According to HSE06, monoclinic Sr2SbSnP (space group No. 11) has a volume of 33.6 Å³ per atom.
At the PET-OMat-S (machine-learned potential) level, rhombohedral NbZr3Te8 (space group No. 166) (remark: doubtful: it includes the strain energy of another functional's geometry) shows a formation energy per atom of -0.76 eV/atom.
At the vdW-DF2 level, orthorhombic Nb5Si3 (space group No. 69) shows a density of states N(E) averaged over approximately EF ± 0.4 eV of 0.461 states/eV per atom.
According to r2SCAN, a neutral vacancy on the Al sublattice (VAl) (next to 1 As and 3 Sb) in rhombohedral Al3In4As4Sb3 (space group No. 160) (42-atom cell, from the pure elements) has a defect formation enthalpy ΔHf of 2.98 eV.
At the HSE06 level, a (1 1 0) slab of tetragonal Zr4Mg5 (space group No. 139) (13.9 Å film) shows a calculated band gap of 0.00 eV.
According to BLYP, the (100) surface of TaRh2Zn (space group I4/mmm) (6.1 Å film) has a WF of 4.23 eV.
According to LDA, a neutral vacancy on the Ge sublattice (VGe) in tetragonal Pd9Ti2Ge (space group No. 123) (48-atom cell) has a density of states N(E) averaged over approximately EF ± 0.4 eV of 0.492 states/eV per atom.
According to HSE06, a (10-10) slab of hexagonal HgPdLa (space group No. 189) (20.0 Å film) (remark: doubtful: it includes the strain energy of another functional's geometry) has a surface energy γ of 1.07 J m-2.
At the GFN1-xTB (tight binding) level, a neutral S vacancy (site 2 of 7) in NbMo3S7Se (space group Cm) (24-atom cell) shows a density of states N(E) averaged over approximately EF ± 0.4 eV of 0.468 states/eV per atom.
At the HSE06 level, a (0 0 1) slab of InLiSi2O6 clinopyroxene (7.6 Å film) shows an ionization energy of 7.08 eV.
At the mBEEF level, tetragonal AuNiPt4 (space group No. 123) shows a density of states N(E) averaged over approximately EF ± 0.2 eV of 0.866 states/eV per atom and a highest spin magnetic moment among all atomic sites of 1.081 μ_B.
According to MS-B86bl, Ga-site Sn (SnGa) in hexagonal Al5Ga (space group No. 187) (1 in 4) (remark: doubtful: it includes the strain energy of another functional's geometry) has a substitution energy E_sub of 0.56 eV.
According to optB88-vdW, a (110) film of PbO2 (about 9 Å thick) has an electron affinity χ of 6.70 eV.
At the LDA level, a sheet of ZrSe2 (space group P-6m2) (1 layer) shows an ionization energy of 6.51 eV. In experiments on ZrSe2 (P-3m1), the ionisation energy is 6.12 eV (single crystal, (001) face, photoemission).
At the OFR2 level, monoclinic ordered In0.25Ga0.75Te0.75Se0.25 (space group No. 8) shows a calculated band gap of 0.47 eV.
At the PBEsol level, vanadium-site Ni (Ni(V)) in scheelite-type VScO4 (1 in 4) shows a substitution energy E_sub of 8.89 eV.